Formula	Symmetry	Case	Functional	Remark	Result	expt.
tetragonal ordered AuCd0.5Zn0.5	I4/mmm, tetragonal	-	DFT (PBEsol)	-	DOS within ~0.2 eV of EF 0.246 states/eV per atom; average Fermi velocity 14.44 10⁵ m/s; structural energy difference relative to the P4/mmm form 46.91 meV atom⁻¹	-
trigonal TlMgSbBr6	P312, trigonal	1 GPa	PBEsol+D3	-	calculated band-gap energy 2.51 eV	-
tetragonal Ag4AlSnSb2	P-4m2, tetragonal	cell parameters taken from Ag4InSnSb2	DFT (r2SCAN)	-	DOS within ~0.2 eV of EF 0.285 states/eV per atom	-
orthorhombic NiSi2P3	Imm2, orthorhombic	+3% [001] uniaxial strain	rMS-RPBEl	-	DOS within ~0.2 eV of EF 0.197 states/eV per atom	-
trigonal ScInTe2	P-3m1, trigonal	-	DFT (LDA)	-	volume 28.4 Å³/atom	-
hexagonal KSrCO3F	P-6m2, hexagonal	biaxially strained by -3% in the (0001) plane	HSE06@PBE	-	calculated band-gap energy 6.09 eV	unstrained KSrCO3F (P-6m2): optical gap 6.36 eV (single crystal, UV transmission cut-off wavelength)
Ga8TeSe4S3	P3m1	-0.8% biaxial strain in the (0001) plane	r2SCAN+D3(BJ)	-	volume 23.7 Å³/atom	-
hexagonal Ti3VAl2N2	P-6m2, hexagonal	-	hybrid DFT (HSE06)	-	calculated band-gap energy 0.00 eV	-
CrWO4	P-1	-	BLYP	-	DOS within ~0.4 eV of EF 0.159 states/eV per atom; electron spin polarization in an energy window around EF 44.08 %; largest local spin magnetic moment μ_spin 2.687 μB	-
orthorhombic In3TlAl2Sb6	Pmm2, orthorhombic	-	r2SCAN+D3(BJ)	doubtful: it includes the strain energy of another functional's geometry	formation energy from the elements -0.15 eV/atom	-
cubic Ca3ZnO	Pm-3m, cubic	-	DFT (LDA)	doubtful	speed of sound (shear waves, polycrystal) 3.295 km/s; Debye temperature derived from elastic moduli 393.5 K	-
body-centered cubic tin	-	-	r2SCAN+SOC	-	DOS within ~0.2 eV of EF 0.553 states/eV per atom; average Fermi velocity 15.32 10⁵ m/s	-
monoclinic ZrTi2NiSi4	Pm, monoclinic	-	DFT (PBEsol)	-	min. Si–1NN distance 2.234 angstrom; distance from Si to its farthest first-shell neighbor 2.763 angstrom	-
L12 Fe3Ga	-	+0.75% [111] uniaxial strain	PBEsol+SOC	-	DOS within ~0.2 eV of EF 0.561 states/eV per atom; largest local spin magnetic moment μ_spin 2.312 μB; magnitude of the largest atomic orbital magnetic moment 0.059 μB	unstrained Fe3Ga (Fm-3m): ordered moment 2.18 μB (for Fe, 298 K, site D)
trigonal Cs3RbNa2BiAs	P3m1, trigonal	-	hybrid DFT (HSE06)	-	calculated minimum vertical band gap 0.545 eV	-
monoclinic TaNb2S3Se3	Cm, monoclinic	-	rev-vdW-DF2	-	DOS within ~0.2 eV of EF 0.820 states/eV per atom	-
orthorhombic NbMo6Cr	Cmmm, orthorhombic	-	HISS	-	volume 15.1 Å³/atom	-
rhombohedral MnFe3Si4	R3, rhombohedral	biaxially strained by +0.8% in the (0001) plane	DFT (r2SCAN)	-	net magnetization 0.64 μ_B/atom	-
RuNi2Cu2Al5	P4mm	-	DFT (r2SCAN)	-	volume 12.5 Å³/atom	-
monoclinic Ba3In2Bi4	C2/m, monoclinic	+1.5% [001] uniaxial strain, lateral dimensions fixed	DFT (PBEsol)	-	DOS within ~0.2 eV of EF 0.252 states/eV per atom; E(ε) − E(0) 0.819 meV atom⁻¹; stress along the uniaxial loading direction (positive for tension) 0.612 GPa	-
Pt2P	P4/mmm	-	hybrid DFT (HSE06)	doubtful: it includes the strain energy of another functional's geometry	formation energy from the elements -0.32 eV/atom	-
rhombohedral tellurium (Te)	R-3, rhombohedral	1.5 GPa	EV93	-	CBM effective mass 0.14 mₑ	Te (P3121) at ambient pressure: electron mass 0.08 m_e (density-of-states)
Cu2HgSnSSe3	Cm	-	SCAN	-	calculated band-gap energy 0.00 eV	-
tetragonal tungsten (W)	I4/mmm, tetragonal	-	rMS-RPBEl	-	DOS within ~0.2 eV of EF 0.707 states/eV per atom; average Fermi velocity 7.004 10⁵ m/s	-
trigonal HfVSn2S8	P3m1, trigonal	biaxially strained by +1% in the (0001) plane	MVS	-	DOS within ~0.4 eV of EF 0.251 states/eV per atom; electron spin polarization in an energy window around EF 86.45 %; largest local spin magnetic moment μ_spin 1.321 μB	-
Ta3W2Mo3	Pmmm	-	MN15-L	-	DOS within ~0.2 eV of EF 0.491 states/eV per atom	-
NaBrF6	R-3m	-	DFT (r2SCAN)	-	calculated band-gap energy 3.93 eV	-
rhombohedral Ag2HfCl6	R-3, rhombohedral	-	rev-vdW-DF2	-	harmonic average of the effective mass of holes over crystal directions 2.091 mₑ; VRH shear modulus G 7.48 GPa; Young's modulus (Voigt–Reuss–Hill average) 20.29 GPa; second-order elastic constant C11 34.23 GPa; second-order elastic constant C12 22.11 GPa	-
α-strontium aluminate	-	biaxially strained by -1% in the (010) plane	revM11	-	calculated minimum vertical band gap 11.62 eV; median photon energy of the optical transitions 19.34 eV	unstrained SrAl2O4 (P21): optical gap 6.5 eV (onset of fundamental absorption in VUV spectra)
tetragonal LaNiO2	P4/mmm, tetragonal	15 GPa	PBEsol+DMFT	-	maximum long-time d-shell magnetic moment in the paramagnetic phase 0.751 μB; highest instantaneous on-site magnetic moment of the d electrons 1.080 μB; ratio of the quasiparticle effective mass to the band mass 10.11	-
trigonal Ge6Pb2O	P-3m1, trigonal	-	DFT (PBEsol)	-	DOS within ~0.2 eV of EF 0.381 states/eV per atom	-
trigonal Y2ZrP3	P-3m1, trigonal	-	DFT (r2SCAN)	-	calculated band-gap energy 0.00 eV	-